Q: What does r²SCAN give for Ti2CuRuNi2Al2 (space group P4mm) (1 + 1 superlattice)?
A: The total magnetic moment per atom is 0.07 Bohr magnetons per atom.

Q: What does GGA-PBE give for Ta2WCo (space group Fm-3m)?
A: The total magnetic moment per atom is 0.26 Bohr magnetons per atom.

Task: estimate the GGA-PBEsol result for Mn6ZnHgCN (space group P4mm) (1 + 1 superlattice).
Answer: total magnetic moment per atom 1.45 Bohr magnetons per atom

Task: estimate the r²SCAN result for Y2MnNiCo2 (space group Pmma) (1 + 1 superlattice).
Answer: total magnetic moment per atom 0.80 Bohr magnetons per atom

Task: estimate the GGA-PBE result for intermetallic NiPtFe$_{2}$ (space group P4/mmm, #123) (2/2 superlattice) (remark: doubtful).
Answer: total magnetic moment per atom 1.65 Bohr magnetons per atom

Q: What does r²SCAN give for intermetallic PdFePtNi (space group Pmmm, #47)?
A: The total magnetic moment per atom is 1.28 Bohr magnetons per atom.

Task: estimate the r²SCAN result for Cd$_{2}$MnNiS$_{4}$ (cadmium manganese nickel sulfide) (space group P3m1, #156) (1/1 superlattice).
Answer: total magnetic moment per atom 0.85 Bohr magnetons per atom

Q: What does LDA give for Co2Ir2NiCu3 (space group P2) (1 + 1 superlattice)?
A: The total magnetic moment per atom is 0.49 Bohr magnetons per atom.

Task: estimate the GGA-PBE result for intermetallic CoRh (space group P4/nmm, #129) (2/2 superlattice).
Answer: total magnetic moment per atom 0.93 Bohr magnetons per atom

Task: estimate the GGA-PBE result for intermetallic FeCoPtNi (space group R3m, #160).
Answer: total magnetic moment per atom 1.34 Bohr magnetons per atom
In the lab, FeCoPtNi (alloy, Fm-3m) shows a saturation moment per atom of 1.452 μB (50 K, isothermal magnetization).

Q: What does RPBE give for EuCd$_{2}$Sb$_{2}$ (europium cadmium antimonide) (space group P$\bar{3}$m1, #164)?
A: The total magnetic moment per atom is 1.40 Bohr magnetons per atom.
When it is measured, the saturation moment per atom is 1.39 μB (trigonal layered, CaAl2Si2 type, single crystal, 1.8 K, SQUID magnetization).

Task: estimate the PBE+D2 result for Co2AgPd (space group P-6m2) (1 + 1 superlattice).
Answer: total magnetic moment per atom 0.97 Bohr magnetons per atom

Task: estimate the rSCAN result for Fe3Ni (space group P4/mmm).
Answer: total magnetic moment per atom 2.26 Bohr magnetons per atom

Q: What does LDA give for intermetallic Fe$_{2}$CoNi$_{2}$ (space group Cm, #8)?
A: The total magnetic moment per atom is 1.61 Bohr magnetons per atom.

Q: What does rSCAN give for a sheet of VS2 (two layers, turned 180°, S over a hollow)?
A: The total magnetic moment per atom is 0.31 Bohr magnetons per atom.

Task: estimate the rev-vdW-DF2 result for a sheet of Cr2Se2Te.
Answer: total magnetic moment per atom 1.20 Bohr magnetons per atom

Task: estimate the SCAN result for MnCoAs$_{4}$ (manganese cobalt arsenide) (space group P2/m, #10).
Answer: total magnetic moment per atom 0.33 Bohr magnetons per atom

Task: estimate the optB88-vdW result for C15 Co$_{2}$Hf.
Answer: total magnetic moment per atom 0.12 Bohr magnetons per atom

Task: estimate the PBE+D3(BJ) result for a sheet of NiClBr (two layers, turned 180°, Cl over Cl).
Answer: total magnetic moment per atom 0.67 Bohr magnetons per atom

Q: What does HSE give for VMoSSeTe2 (space group P3m1) (2 + 2 superlattice)?
A: The total magnetic moment per atom is 0.17 Bohr magnetons per atom.

Q: What does LDA give for Co2AgZn (space group C2/m)?
A: The total magnetic moment per atom is 0.64 Bohr magnetons per atom.

Task: estimate the GGA-PBE result for intermetallic HfCoNi (space group Imma, #74) (1/1 superlattice) (remark: doubtful).
Answer: total magnetic moment per atom 0.13 Bohr magnetons per atom

Q: What does r²SCAN give for CCrNZr (space group P3m1, #156)?
A: The total magnetic moment per atom is 0.55 Bohr magnetons per atom.

Task: estimate the LDA (VWN) result for MoS$_{2}$Se$_{2}$V (space group P3m1, #156).
Answer: total magnetic moment per atom 0.03 Bohr magnetons per atom

Q: What does GGA-PBE give for intermetallic MnFeCoNi (space group Pmmm, #47) (2/2 superlattice)?
A: The total magnetic moment per atom is 1.94 Bohr magnetons per atom.
As measured, MnFeCoNi (fcc, Fm-3m) has a saturation moment per atom of 0.19 μB (as-cast, not at 0 K).

Q: What does PBE+D3(BJ) give for a free-standing 2D crystal of CoO$_{2}$ (cobalt oxide) (parallel-stacked bilayer, O on top of O)?
A: The total magnetic moment per atom is 0.33 Bohr magnetons per atom.

Task: estimate the GGA-PBE result for CoPtPdNi (space group Pmmm).
Answer: total magnetic moment per atom 0.86 Bohr magnetons per atom

Q: What does GGA-PBE give for intermetallic CoPd (space group P$\bar{6}$m2, #187) (1/1 superlattice)?
A: The total magnetic moment per atom is 1.12 Bohr magnetons per atom.
Experiment gives CoPd (Fm-3m) a saturation moment per atom of 1.16 μB (extrapolated to 0 K and infinite field, magnetic induction).

Q: What does optB86b-vdW give for half-Heusler CoMnSb (space group F$\bar{4}$3m, #216)?
A: The total magnetic moment per atom is 1.00 Bohr magnetons per atom.
In experiments on it, the saturation moment per atom is 1.4 μB (C1b).

Task: estimate the PBE+D3(BJ) result for a sheet of NiBr2 (two layers, parallel, Br over Ni).
Answer: total magnetic moment per atom 0.67 Bohr magnetons per atom

Task: estimate the optB88-vdW result for PdCoSi$_{2}$ (palladium cobalt silicide) (space group Pmmn, #59).
Answer: total magnetic moment per atom 0.08 Bohr magnetons per atom

Q: What does GGA-PBE give for MnFeCo2Pd2Ni2 (space group Pmmm) (1 + 1 superlattice)?
A: The total magnetic moment per atom is 1.43 Bohr magnetons per atom.